When CsSc6Ir6Al2Te2 in P-4m2 is calculated with r2SCAN meta-GGA, the volume is 21 Å³ per atom.
We ran r2SCAN meta-GGA on BLuO<sub>5</sub>Si in No. 14 and found that its volume is 12 Å³ per atom.
When BeO<sub>6</sub>V<sub>2</sub> in No. 5 is calculated with r2SCAN meta-GGA, the volume is 14 Å³ per atom.
When SrSnN2 in P4/nmm is calculated with r2SCAN meta-GGA, the volume is 17 Å³ per atom.
We ran r2SCAN meta-GGA on AsMo<sub>7</sub>O<sub>32</sub>Pb<sub>8</sub> in No. 81 and found that its volume is 15 Å³ per atom.
We ran r2SCAN meta-GGA on NaNb2O5 in Cmcm and found that its volume is 13 Å³ per atom.
When O<sub>6</sub>Si<sub>2</sub>Ti in No. 43 is calculated with HSE06 hybrid DFT, the volume is 18 Å³ per atom.
When CsCu<sub>2</sub>S<sub>4</sub>Ta in No. 12 is calculated with HSE06 hybrid DFT, the volume is 23 Å³ per atom.
When rhombohedral CaO<sub>4</sub>U is calculated with r2SCAN meta-GGA, the volume is 13 Å³ per atom.
When AgCuS<sub>4</sub>SiZn in No. 82 is calculated with r2SCAN+rVV10, the volume is 19 Å³ per atom.
When Al<sub>5</sub>Ru<sub>2</sub>SiTi in No. 5 is calculated with r2SCAN meta-GGA, the volume is 14 Å³ per atom.
When RhSn11Ge3SbO32 in C2/m is calculated with r2SCAN meta-GGA, the volume is 11 Å³ per atom.
When AuPdSi in No. 189 is calculated with r2SCAN+rVV10, the volume is 15 Å³ per atom.
We ran HSE06 hybrid DFT on Ca<sub>12</sub>O<sub>13</sub>Pb in No. 87 and found that its volume is 14 Å³ per atom.
We ran r2SCAN meta-GGA on BBiO<sub>3</sub> in No. 198 and found that its volume is 23 Å³ per atom. In the lab, BBiO3 (P21/c) shows a volume of 13.07 Å³/atom (diffraction).
We ran r2SCAN meta-GGA on MgSc2SiO6 in P21/c and found that its volume is 9 Å³ per atom.
We ran r2SCAN meta-GGA on V3O in C2/m and found that its volume is 11 Å³ per atom.
When ordered Ga<sub>0.5</sub>Al<sub>15.5</sub>Sb<sub>19</sub> in No. 146 is calculated with r2SCAN+rVV10, the volume is 30 Å³ per atom.
When Ni<sub>2</sub>O<sub>6</sub>PbSn in No. 146 is calculated with r2SCAN+U, the volume is 11 Å³ per atom.
When KS<sub>6</sub>Sc<sub>3</sub>Zr<sub>2</sub> in No. 166 is calculated with r2SCAN meta-GGA, the volume is 20 Å³ per atom.
We ran r2SCAN meta-GGA on Hg<sub>2</sub>O<sub>5</sub>Re in No. 14 and found that its volume is 20 Å³ per atom.
We ran r2SCAN meta-GGA on SrBe2As2 in P-3m1 and found that its volume is 19 Å³ per atom.
We ran r2SCAN+rVV10 on Ba<sub>3</sub>O<sub>3</sub>Pb<sub>2</sub> in No. 129 and found that its volume is 23 Å³ per atom.
When AlGe<sub>2</sub>Pt<sub>4</sub>Si in No. 4 is calculated with r2SCAN meta-GGA, the volume is 16 Å³ per atom.
We ran r2SCAN meta-GGA on O<sub>4</sub>PbRe in No. 63 and found that its volume is 14 Å³ per atom.
We ran r2SCAN+U on CuO<sub>6</sub>Ta<sub>2</sub> in No. 71 and found that its volume is 12 Å³ per atom.
When Hf10Ge6N in P-31m (no spin) is calculated with r2SCAN meta-GGA, the volume is 18 Å³ per atom.
We ran SCAN on KNaLa2V2O8 in P4mm and found that its volume is 13 Å³ per atom.
We ran r2SCAN meta-GGA on La<sub>18</sub>OTe<sub>35</sub> in No. 6 and found that its volume is 32 Å³ per atom.
We ran r2SCAN meta-GGA on TaW<sub>4</sub> in No. 87 and found that its volume is 16 Å³ per atom.
We ran r2SCAN meta-GGA on Au<sub>4</sub>Hf<sub>3</sub>O<sub>8</sub> in No. 166 and found that its volume is 15 Å³ per atom.
We ran r2SCAN meta-GGA on Li7Sr4CuSi4O16 in P2 and found that its volume is 11 Å³ per atom.